Computed values

Q: What does HSE06 give for 3R-CuInO2?
A: The B (HSE06) is 139 GPa, the shear modulus calculated with the HSE06 hybrid functional is 41 GPa and the elastic modulus E at the HSE06 level is 111 GPa.

When N3Nb2 (Pnma) is measured, the bulk modulus is 300 GPa (compression in a diamond anvil cell).
Task: estimate the HSE06 result for N3Nb2 (#62).
Answer: B (HSE06) 342 GPa, shear modulus calculated with the HSE06 hybrid functional 165 GPa and elastic modulus E at the HSE06 level 426 GPa

When Mg2SiO4 (Fd-3m) is measured, the bulk modulus is 183 GPa (ringwoodite, 300 K, isothermal) and the shear modulus is 119 GPa (ringwoodite). When Mg2SiO4 (orthorhombic, Pnma) is measured, the Young's modulus is 201 GPa (polycrystal, 293 K).
Q: What does HSE06 give for Mg2SiO4 (Fd-3m)?
A: The B (HSE06) is 190 GPa, the shear modulus calculated with the HSE06 hybrid functional is 126 GPa and the elastic modulus E at the HSE06 level is 310 GPa.

Q: What does HSE06 give for CoNi5Si3 (#62)?
A: The B (HSE06) is 199 GPa, the shear modulus calculated with the HSE06 hybrid functional is 80 GPa and the elastic modulus E at the HSE06 level is 212 GPa.

Q: What does HSE06 give for B6CeReRu (#44)?
A: The B (HSE06) is 281 GPa, the shear modulus calculated with the HSE06 hybrid functional is 162 GPa and the elastic modulus E at the HSE06 level is 409 GPa.

Q: What does HSE06 give for Al2O6ScY (#26)?
A: The B (HSE06) is 220 GPa, the shear modulus calculated with the HSE06 hybrid functional is 125 GPa and the elastic modulus E at the HSE06 level is 315 GPa.

Task: estimate the HSE06 result for ScPd2Pb (Fm-3m).
Answer: B (HSE06) 122 GPa, shear modulus calculated with the HSE06 hybrid functional 35 GPa and elastic modulus E at the HSE06 level 95 GPa

Q: What does HSE06 give for N2ScTi (#166)?
A: The B (HSE06) is 264 GPa, the shear modulus calculated with the HSE06 hybrid functional is 200 GPa and the elastic modulus E at the HSE06 level is 480 GPa.